First-principles data

Within PBE+D3(BJ), a (11-20)-oriented surface of GaInPSb (R3m, No. 160) (6.3 Å film) is found to have an ionization potential of 4.85 eV.

Within r²SCAN, Ta replacing Mo (site 2 of 2) in IrMo3 (P42/mmc, No. 131) (under -1.2% of biaxial strain in the (001) plane, 1 in 24) (remark: doubtful: the cells may differ in a second way, such as a distortion that only some of them made, so their differences needn't come from the stated change) is found to have a near-Fermi-level density of states (DOS, window half-width ≈ 0.4 eV) of 0.987 states/eV per atom.

Within PBEsol+D3, the (11-20) surface of In2PAs (R3m) (6.3 Å film) is found to have a calculated lowest direct bandgap of 0.864 eV.

Within PBEsol, P substituting for Si (3-fold site) in Si2CGe (P3m1) (1 in 18) is found to have a near-Fermi-level density of states (DOS, window half-width ≈ 0.4 eV) of 0.188 states/eV per atom.

Within r²SCAN, a (001)-oriented surface of δ-NTi (14.7 Å film) is found to have a near-Fermi-level density of states (DOS, window half-width ≈ 0.2 eV) of 0.450 states/eV per atom.

A nanosheet of In6S5Te was studied in HSEsol (remark: doubtful), where its electron affinity χ equals 4.14 eV.

Hf2S5Se5Sn3 (P3m1, No. 156) was studied in PET-OMat-S+D3(BJ) (machine-learned potential), where its ΔH_f equals -0.89 eV atom⁻¹.

Within PBEsol, ScInN2 (P3m1) (remark: doubtful) is found to have an orientationally averaged effective hole mass (harmonic average) of 0.575 m_0.

Neutral Si on the C site (4-fold site) in C2SiTa (P63mc, No. 186) (32-atom cell) was studied in PBEsol, where its near-Fermi-level density of states (DOS, window half-width ≈ 0.4 eV) equals 0.350 states/eV per atom.

A (100) film of VO2 (about 9 Å thick) was studied in PBEsol, where its length of lattice vector a equals 2.802 angstrom, its lattice parameter b equals 4.536 angstrom, its average nearest-neighbor distance equals 1.825 angstrom and its thickness excluding van der Waals radii equals 8.752 angstrom.

A (010)-oriented surface of ordered Hf0.5Zr0.5O2 (Pc, No. 7) (15.1 Å film) was studied in PBEsol, where its average nearest-neighbor distance equals 2.061 angstrom, its film thickness (nucleus to nucleus) equals 14.31 angstrom and its minimum nearest-neighbour distance equals 1.955 angstrom.

Within PET-OMAD-S (machine-learned potential), Se10Sn3Ti2 (C2/m, No. 12) (remark: doubtful: it includes the strain energy of another functional's geometry) is found to have a ΔH_f of -0.61 eV atom⁻¹.

Within PBE, a (11-20)-oriented surface of CaI6LaNa (P312, No. 149) (4.0 Å film) is found to have a calculated E_gap of 2.30 eV.

The (001) surface of SrSi2 (P4332) (6.6 Å film) was studied in HSE06, where its vacuum work function equals 3.52 eV.

A (11-20)-oriented surface of Al2CS (R3m, No. 160) (3.4 Å film) was studied in PET-MAD-S 1.6 (machine-learned potential), where its specific surface energy equals 0.76 J/m².

Zn replacing Ni (site 3 of 3) in CuNiS2 (P3m1, No. 156) (1 in 9) was studied in r²SCAN (remark: doubtful: it includes the strain energy of another functional's geometry), where its energy of substitution equals -0.42 eV.

A (010)-oriented surface of orthorhombic SSn (Pnma, No. 62) (4.0 Å film) was studied in PBE+rVV10L, where its ionization potential equals 5.06 eV. Experimentally, SSn (Pnma) has an ionisation energy of 4.71 eV (single crystal, 300 K, XPS).

A (11-20)-oriented surface of R8 Ge (17.5 Å film, hydrogen-capped) was studied in PBEsol (remark: doubtful: it includes the strain energy of another functional's geometry), where its surface energy referenced to the bulk and molecular H2 equals 0.471 J/m².

Within PW91, a nanosheet of Br3Cr is found to have an ionization potential of 6.39 eV.

AlBe2Ni3 (P-3m1, No. 164) was studied in PBE, where its near-Fermi-level density of states (DOS, window half-width ≈ 0.4 eV) equals 0.499 states/eV per atom, its modulus of rigidity (Hill average) equals 49.05 GPa, its isotropic Young's modulus in the Voigt–Reuss–Hill (VRH) scheme equals 134.2 GPa, its maximum phonon frequency at Γ (simulation cell) equals 425.3 cm^-1, its Drude ħω_p (rms average over x, y and z) equals 6.523 eV and its unscreened plasma energy in the basal plane equals 6.440 eV.

xenotime O4PY was studied in SevenNet-0 (machine-learned potential), where its mean atomic volume equals 12.3 Å³ per atom. Experimentally, it has a volume of 11.90 Å³/atom (diffraction).

A (11-20)-oriented surface of La2SSe2 (P-6m2, No. 187) (7.0 Å film) was studied in PET-MAD-S 1.6 (machine-learned potential), where its specific surface energy equals 0.64 J/m².

Within PBE, a (010)-oriented surface of wolframite-type MgO4W (P2/c, No. 13) (5.8 Å film) is found to have an electron affinity χ of 3.21 eV.

Within PBE, Fe2SeTe (P-6m2) is found to have a near-Fermi-level density of states (DOS, window half-width ≈ 0.2 eV) of 1.010 states/eV per atom, a spin polarisation in the vicinity of the Fermi level of -27.71 % and a maximum local spin moment of 1.657 μ_B.